Simulation summary

Experiment gives LaNiC2 (Amm2) a band gap of 0 eV (a metal, no gap).
Task: estimate the r2SCAN result for lanthanum nickel carbide in Amm2, orthorhombic.
Answer: calculated band gap 0.00 eV